GeSiO4 in C2, +3% uniaxial strain along [001]
functional: GGA-PBEsol
mean electron effective mass: 0.62 m_e

YIn₂GaO₆ in P6̄m2, No. 187
functional: GGA-PBE
mean electron effective mass: 0.21 m_e

Ga₂PAs in Pmn2₁, No. 31
functional: mBJ
remark: doubtful
mean electron effective mass: 0.22 m_e

Al₃PAs₂ in P3m1, No. 156
functional: LDA
mean electron effective mass: 0.32 m_e

Cd₂HgS₃ in P3m1, No. 156, (0001)-plane biaxial strain: -1%
functional: GGA-PBE
mean electron effective mass: 0.06 m_e

GaAlO3 in R3c, +0.5% biaxial strain in the (0001) plane
functional: GGA-PBE
mean electron effective mass: 0.34 m_e

B-Ta₂O₅ in C2/c, No. 15
functional: r²SCAN
mean electron effective mass: 1.98 m_e

B3 AgBr, (001)-plane biaxial strain: +1%
functional: PBEsol+D3(BJ)
mean electron effective mass: 0.16 m_e
experimental value: unstrained AgBr (Fm-3m): electron mass 0.29 m_e (polaron)

cubic perovskite PbSnO₃
functional: rSCAN
mean electron effective mass: 0.25 m_e

InGa₃Al₂N₆ in Cm, No. 8, uniaxial [010] strain of -1%
functional: GGA-PBE
mean electron effective mass: 0.19 m_e

CsAu3S2 in P-3m1
functional: WC
mean electron effective mass: 0.36 m_e

K₃Cl₂I in P6̄m2, No. 187, pressurized to 2 GPa
functional: r²SCAN
mean electron effective mass: 0.43 m_e

HfZr₂GeO₈ in Amm2, No. 38
functional: GGA-PBEsol
mean electron effective mass: 0.60 m_e

Cs₆O₂BrI in P4/mmm, No. 123
functional: GGA-PBE
mean electron effective mass: 0.33 m_e

CdZn₂S₂Se in P3m1, No. 156, (0001)-plane biaxial strain: -2.4%
functional: GGA-PBEsol
mean electron effective mass: 0.11 m_e

InAsF₄ in Cmmm, No. 65
functional: GGA-PBEsol
mean electron effective mass: 0.59 m_e

LaAlSi₂O₇ in C2, No. 5
functional: revTPSS
mean electron effective mass: 0.46 m_e

Ba₂Bi₂O₅ in P2₁/c, No. 14, (001)-plane biaxial strain: +2.4%
functional: r²SCAN
mean electron effective mass: 0.55 m_e

PbHgSe₂ in P3m1, No. 156
functional: TASK
mean electron effective mass: 0.36 m_e

Ga4Al3As7 in R3m, R3m order with 14% unlike pairs
functional: GGA-PBEsol
mean electron effective mass: 0.06 m_e

Zr₂HfSiO₈ in Cmm2, No. 35
functional: GGA-PBE
mean electron effective mass: 0.97 m_e

ScAlGaN3 in Cm
functional: GGA-PBEsol
mean electron effective mass: 0.27 m_e

defect chalcopyrite CdGa₂Se₄ in I4̄, No. 82, (110)-plane biaxial strain: +2%
functional: GGA-PBEsol
mean electron effective mass: 0.13 m_e
experimental value: unstrained CdGa2Se4 (I-4): electron mass 0.14 m_e (single crystal, 13 K, analysis of measured exciton spectra)

GeSi3O8 in P3, +1.6% uniaxial strain along [0001]
functional: GGA-PBEsol
mean electron effective mass: 0.63 m_e

Mo4SSe7 in Pm, +3% biaxial strain in the (001) plane, other dimensions held
functional: LDA
mean electron effective mass: 0.65 m_e

GaLu₃O₆ in Cm, No. 8
functional: r²SCAN
mean electron effective mass: 0.42 m_e

thortveitite-type Sc₂Si₂O₇
functional: GGA-PBEsol
mean electron effective mass: 1.91 m_e

cubic perovskite YAlO₃ in Pm3̄m, No. 221
functional: r²SCAN
mean electron effective mass: 0.47 m_e

YSc₂Ga₂N₅ in Imm2, No. 44, uniaxial [001] strain of +1.6%
functional: PW91
mean electron effective mass: 0.32 m_e

W₃MoSe₈ in Pmm2, No. 25, uniaxial [010] strain of +3.6%
functional: GFN1-xTB (tight binding)
mean electron effective mass: 0.75 m_e

V₂O₅ in P1̄, No. 2
functional: PBE+D3(BJ)
mean electron effective mass: 2.94 m_e

InGa₂AlP₄ in Pm, No. 6
functional: LDA
remark: doubtful
mean electron effective mass: 0.28 m_e